Computed values

crystal & space group & case & observed & functional & remark & calculated band gap [eV] \\
\hline
CoFe2NiP4Pd4 & I-42m & - & - & LAK & - & 0.00 \\
ordered TaMo0.5W1.5 & Cmmm & - & - & HSE06 & - & 0.00 \\
Mg2HfZr3In6 & I4mm & - & - & optB86b-vdW & - & 0.00 \\
vanadium lead bromide (VPb2Br6) & C2/m & - & - & HSE06 & doubtful: the step to a band edge, which was taken from another method's bands, may not hold here & 2.88 \\
potassium selenide (KSe) & P63/mmc & - & - & optPBE-vdW & - & 0.89 \\
Os-Ga compound OsGa3 & P42/mnm & - & - & HISS & - & 1.32 \\
Ta4W2Ru3 & P-3m1 & - & - & HSE03 & - & 0.00 \\
strontium mercury iodide (Sr2HgI4) & R-3m & - & - & HSE06 & - & 4.08 \\
2H-CrS2 & - & shear strain of +3.6% between the [11-20] and [0001] directions & - & LDA & - & 0.64 \\
ordered Mg0.4Cd0.6S & R-3m & - & - & optB88-vdW & - & 1.03 \\
GeMg3S8Zn3 & C2/m & - & - & B3LYP+SOC & - & 1.45 \\
Sc-Au-Zn compound ScAuZn2 & I4/mmm & fixed ScIrZn2 cell & - & HSE06 & - & 0.00 \\
ordered Mg0.4Zn0.6S0.6Te0.4 & R3m & - & - & AM05 & - & 0.76 \\
KMg4Sb3 & R-3m & +3% biaxial strain in the (0001) plane & - & GW (G0W0 from r2SCAN) & - & 1.47 \\
PdPbF6 & R-3 & -1% biaxial strain in the (0001) plane & - & HSE06 & doubtful: it relaxed to a cell whose proportions differ from the given one's by over 8% & 3.70 \\
B3 MgTe & - & -2% (111) biaxial strain & unstrained MgTe (F-43m): band gap = 3.5 eV (quoted in the Experimental column of Table 1) & HSE06 & - & 3.26 \\
Mg-Ni-Cu-Zn compound MgNiCuZn & F-43m & - & - & PBEsol & - & 0.00 \\
Ca-Y-Al compound Ca3YAl8 & P3m1 & - & - & HSE06 & - & 0.00 \\
Nb-Mo compound Nb3Mo2 & I4/mmm & - & - & r2SCAN+D3(BJ) & - & 0.00 \\
BiO6SbSr2 & C2/m & - & - & r2SCAN+D4 & - & 2.60 \\
elpasolite AgBiBr6Cs2 & - & - & band gap = 1.95 eV (double perovskite, single crystal, indirect) & HSE03 & - & 2.05 \\
cesium gold chloride (Cs3Au2Cl) & Immm & - & - & DD-r2SCANH & - & 4.15 \\
LiNaO4SiSr & I-4 & - & - & HISS & - & 7.47 \\
Ba-Y compound BaY & Pmmn & - & - & HSE12s & - & 0.00 \\
HfTiAl6 & P-6m2 & - & - & MS1 & - & 0.00 \\
D019 Mg3Y & - & - & - & r2SCAN+SOC & - & 0.00 \\
ordered W0.5Mo0.5Si & P21/m & - & - & optPBE-vdW & - & 0.00 \\
calcium gallium hydride (CaGaH5) & F-43m & - & - & PBEsol+D3 & - & 2.40 \\
MgCa2S3 & Immm & - & - & PBEsol & - & 2.42 \\
AsCa5P7 & Cm & - & - & LDA & - & 0.97 \\
wurtzite MgSe & P63mc & - & MgSe (zinc blende, F-43m): band gap = 4.05 eV (300 K) & DD-PBE0 & - & 4.07 \\
Au2CNV4 & P-3m1 & - & - & LDA & - & 0.00 \\